DFT results

rutile manganese(II) fluoride by HSE06+D3 => largest atomic moment 4.25 μB, magnetisation 0.00 T, lead of parallel spins over the best other order -24 meV per magnetic atom [experiment: ordered moment 5.12 μB (for Mn, neutron powder diffraction)]
BeHCl [No. 20] by DFT-HSE06 => calculated least direct gap 7.02 eV
CoPtO3 [Fdd2] by r2SCAN+U => formation energy -0.85 eV per atom
CuScS2 [No. 156] by r2SCANh => calculated band gap 1.76 eV [experiment: band gap 1.8 eV (optical absorption)]
CsCl-type LiHg [Pm-3m] by DFT-r2SCAN => net magnetic moment 0.00 μB per atom
ScGaAl2O6 [No. 146] by DFT-r2SCAN => formation energy -3.09 eV per atom
VOCl2 [Imm2] by r2SCAN+U+rVV10 => volume 18.6 Å³ per atom
Rb3YCl6 [No. 225] by r2SCAN+rVV10 => net magnetic moment 0.00 μB per atom
K2MnS2 [No. 132] by DFT-r2SCAN => density 2.46 g/cm³, cohesive energy 3.46 eV/atom
HfFe4Si2 [No. 136] by DFT-PBE => formation energy -0.50 eV per atom
BaNiO2 [Cmcm] by r2SCAN+U => net magnetic moment 0.00 μB per atom
RaAg2SnTe4 [No. 40] by r2SCAN+rVV10 => volume 35.4 Å³ per atom
Ti3B4O [No. 166] by DFT-r2SCAN => volume 8.8 Å³ per atom
Tm2ZnIn [No. 225] by DFT-r2SCAN => volume 23.3 Å³ per atom
Cu3Fe5S9 [No. 1] by DFT-r2SCAN => largest atomic moment 3.38 μB, magnetisation 0.00 T, lead of parallel spins over the best other order -413 meV per magnetic atom
FeCo3Ge2 [No. 71] by DFT-r2SCAN => largest atomic moment 3.13 μB, magnetisation 1.16 T, size of the spin polarisation at Fermi level 100 %, lead of parallel spins over the best other order 87.7 meV per magnetic atom
Ba11Ta4V4O31 [No. 166] by DFT-r2SCAN => volume 15.2 Å³ per atom
NiV(BO3)2 [No. 148] by r2SCAN+U => net magnetic moment 0.00 μB per atom
ZrTi3Rh4 [No. 65] by DFT-r2SCAN => volume 15.4 Å³ per atom
Rb3As7 [P-1] by r2SCAN+rVV10 => formation energy -0.45 eV per atom
LiNi2O2F [P4/nmm] by r2SCAN+U => volume 8.9 Å³ per atom
NbVP [Pnma] by DFT-PBE => formation energy -0.92 eV per atom
CeSi2 [P6/mmm] by DFT-r2SCAN => formation energy -0.67 eV per atom [experiment: CeSi2 (I41/amd): formation enthalpy -218 kJ/mol (298 K)]
LiYTe2 [No. 156] by DFT-PBE => formation energy -1.31 eV per atom
ZnMoTeO6 [No. 18] by r2SCAN+rVV10 => density 5.51 g/cm³, energy above competing phases 13 meV/atom, cohesive energy 4.74 eV/atom [experiment: density 5.412 g/cm³ (orthorhombic, from X-ray cell)]
Li3LuO3 [P21/c] by the Bethe-Salpeter equation (on r2SCAN's bands) => binding energy of the lowest singlet exciton by the Bethe-Salpeter equation 1.309 eV, height of the first bright exciton above the lowest singlet 32 meV, separation of the lowest singlet from the first that isn't dark 0.000 meV, total oscillator strength of the first bright exciton 0.93 per nm³, best-polarised oscillator strength of the first bright exciton 2.8 per nm³, height of the lowest singlet exciton above the lowest triplet 170.2 meV
Cs2AgCl4 [I4/mmm] by r2SCAN+rVV10 => calculated band gap 0.00 eV
RbV2Se2F [No. 123] by DFT-r2SCAN => formation energy -1.64 eV per atom
Na2LaGdTe4 [No. 10] by r2SCAN+rVV10 => volume 32.9 Å³ per atom
RbNaO [No. 129] by rev-vdW-DF2 => volume 18.0 Å³ per atom
Y2Bi [No. 139], element: F by DFT-r2SCAN => calculated band gap once filled with F 0.00 eV
LiCo4Se4 [Pmm2] by r2SCAN, from the Fermi surface => mean plasma frequency 1.07 eV